{"formula": "YScMg6", "sg": "No. 123", "xc": "PET-MAD-S 1.6 (machine-learned potential)", "shear modulus (Hill average) [GPa]": 17.82, "Young's modulus (Hill average) [GPa]": 46.71, "elastic constant C11 [GPa]": 52.76, "elastic constant C12 [GPa]": 31.76, "elastic constant C13 [GPa]": 38.84, "elastic constant C33 [GPa]": 44.91}
{"formula": "Ga5As2Sb3", "sg": "No. 160", "case": "-0.75% biaxial strain in the (0001) plane", "xc": "r²SCAN", "strain normal to the (0001) plane [%]": 0.335}
{"formula": "Sn5Se4", "sg": "No. 87", "xc": "r²SCAN", "volume [Å³ per atom]": 30.3}
{"formula": "W4AlGeC2", "sg": "P-6m2", "xc": "SCAN", "density of states within about 0.2 eV of the Fermi level [states/eV per atom]": 0.522}
{"formula": "GaAlS3", "sg": "No. 36", "xc": "rev-vdW-DF2", "volume [Å³ per atom]": 19.7}
{"formula": "HfO3", "sg": "No. 63", "case": "+0.5% biaxial strain in the (010) plane", "xc": "r2SCAN+D3(BJ)", "remark": "doubtful", "hole mass (harmonic mean over directions) [m_e]": 3.311}
{"formula": "Ni6ZnIn", "sg": "No. 187", "xc": "r²SCAN", "density [g/cm³]": 9.256, "mean distance to the nearest neighbour [Å]": 2.495, "lattice constant a [Å]": 5.167, "lattice constant c [Å]": 4.131, "mean distance from the In site to its 12 nearest neighbours [Å]": 2.593}
{"formula": "SiO2", "sg": "P-3m1", "xc": "rev-vdW-DF2", "computed smallest direct gap [eV]": 6.224, "experiment": "SiO2 (P42/mnm): optical gap 8.75 eV (single crystal, 290 K, optical absorption threshold)"}
{"formula": "Ru3Ag2NiAl2", "sg": "No. 123", "case": "on the lattice of Ru3Ir2NiAl2", "xc": "PBEsol", "net moment [μB per atom]": 0.19}
{"formula": "Na3N", "sg": "Pm-3m", "xc": "CHGNet 0.3.0 (machine-learned potential)", "shear modulus (Hill average) [GPa]": 6.58, "Young's modulus (Hill average) [GPa]": 18.51, "elastic constant C11 [GPa]": 52.83, "elastic constant C12 [GPa]": 23.17, "elastic constant C44 [GPa]": 3.55, "Poisson's ratio (Hill average)": 0.407}
{"formula": "ZnCdSn2O6", "sg": "No. 146", "xc": "HSE06@PBE", "computed band gap [eV]": 2.68}
{"formula": "NiMn2TiO6", "sg": "No. 146", "xc": "PBEsol", "net moment [μB per atom]": 0.60}
{"formula": "MgZnLa2In2", "sg": "Immm", "xc": "HSE06", "computed band gap [eV]": 0.00}
{"formula": "TiWNiAl5", "sg": "No. 3", "case": "-1.5% uniaxial strain along [010]", "xc": "r²SCAN", "density of states within about 0.2 eV of the Fermi level [states/eV per atom]": 0.546, "energy relative to the unstrained cell [meV/atom]": 3.280, "uniaxial stress, positive in tension [GPa]": -4.836}
{"formula": "PtCoAl", "sg": "No. 194", "xc": "PBEsol", "density [g/cm³]": 12.13, "mean distance to the nearest neighbour [Å]": 2.459, "lattice constant a [Å]": 4.102, "lattice constant c [Å]": 5.278, "shortest distance from Pt to another atom [Å]": 2.639}
{"formula": "Cd2Zn3Se5", "sg": "No. 119", "xc": "HSE06", "computed band gap [eV]": 1.85}
{"formula": "manganese telluride", "sg": "No. 216", "case": "+1.5% biaxial strain in the (111) plane", "xc": "PBEsol", "density of states within about 0.2 eV of the Fermi level [states/eV per atom]": 0.593, "mean Fermi velocity [10⁵ m/s]": 1.822, "spin polarisation near the Fermi level [%]": -60.99, "largest spin moment on one atom [μB]": 4.281, "magnetocrystalline anisotropy (positive for an easy axis) [meV/atom]": -0.039, "magnetocrystalline anisotropy per volume (positive for an easy axis) [MJ/m³]": -0.201, "experiment": "unstrained MnTe (NiAs type, P63/mmc): ordered moment 5 μB (for Mn)"}
{"formula": "LaSO", "sg": "Cmce", "xc": "PBEsol", "volume [Å³ per atom]": 18.8, "experiment": "volume 19.43 Å³/atom (diffraction)"}
{"formula": "In3GaP2As2", "sg": "No. 35", "xc": "r²SCAN", "energy relative to the Amm2 order [meV/atom]": -7.592}
{"formula": "Nb8Au", "sg": "No. 139", "case": "+1% biaxial strain in the (001) plane", "xc": "HSE06", "density of states within about 0.2 eV of the Fermi level [states/eV per atom]": 0.710, "energy relative to the unstrained cell [meV/atom]": 2.905, "mean in-plane stress, positive in tension [GPa]": 2.518}
{"formula": "ZrTeFI", "sg": "R3m", "xc": "rVV10", "energy of formation [eV per atom]": -1.81}
{"formula": "Zr4C3", "sg": "No. 166", "xc": "PBEsol", "volume [Å³ per atom]": 14.5}
{"formula": "AgNi8CuSn2", "sg": "No. 156", "xc": "HSE06", "energy of formation [eV per atom]": 0.08}
{"formula": "TiAsTe4", "sg": "No. 10", "xc": "rev-vdW-DF2", "reflectance at 589 nm [%]": 42.88, "refractive index at 589 nm": 3.369, "extinction coefficient at 589 nm": 2.122, "refractive index at 193 nm": 1.537, "extinction coefficient at 193 nm": 1.266}
{"formula": "silicon ditelluride", "sg": "No. 140", "xc": "HSE06", "computed band gap [eV]": 0.00}
{"formula": "PtCu5", "sg": "No. 123", "xc": "r2SCAN+SOC", "density of states within about 0.2 eV of the Fermi level [states/eV per atom]": 0.353}
{"formula": "Co3IrNi2", "sg": "No. 10", "xc": "MS1", "density of states within about 0.2 eV of the Fermi level [states/eV per atom]": 0.867, "spin polarisation near the Fermi level [%]": -47.36, "largest spin moment on one atom [μB]": 1.913}
{"formula": "SrSnTi2O6", "sg": "No. 146", "case": "on the lattice of SrSnHf2O6", "xc": "r²SCAN", "remark": "doubtful", "mean electron mass [electron masses]": 4.00}
{"formula": "titanium nitride bromide", "sg": "No. 166", "case": "+0.75% biaxial strain in the (0001) plane", "xc": "LDA", "hole mass (harmonic mean over directions) [m_e]": 0.838, "energy relative to the unstrained cell [meV/atom]": 1.364, "mean in-plane stress, positive in tension [GPa]": 1.854}
{"formula": "HgInTeI", "sg": "No. 156", "case": "-1.6% biaxial strain in the (0001) plane", "xc": "MGGAC", "remark": "doubtful", "mean electron mass [electron masses]": 0.51}
{"formula": "LiTlTiF6", "sg": "No. 149", "xc": "HSE06+BSE", "binding energy of the lowest direct exciton [eV]": 2.202, "energy of the lowest bright exciton [eV]": 3.412, "refractive index at 589 nm with excitons": 1.778}
{"formula": "Co2IrNi3Ga2", "sg": "P-4m2", "xc": "PBEsol", "volume [Å³ per atom]": 11.6}